DFT results

formula, observed, theory, average volume per atom [Å³/atom]
AlBMo MAB phase, volume = 11.61 Å³/atom (diffraction), r²SCAN, 12